formula, symmetry, case, functional, result, expt.
KBiNb2O6, Fm-3m, -, PBE, bulk modulus 180 GPa, -
MnPtNi₆, "Fm-3m, cubic", uniaxial [001] strain of +0.75%, SevenNet-l3i5 (machine-learned potential), "energy relative to the unstrained cell 0.237 meV/atom; uniaxial stress, positive in tension 0.886 GPa", -
LaLuAl₂O₆, "P4/mmm, tetragonal", at 2.5 GPa, PBEsol, computed band gap 3.16 eV, -
CdCl2-type NiCl₂, "R-3m, rhombohedral", (0001)-plane biaxial strain: -1%, rev-vdW-DF2, volume 19.2 Å³ per atom, unstrained NiCl2 (R-3m): volume = 20.31 Å³/atom (diffraction)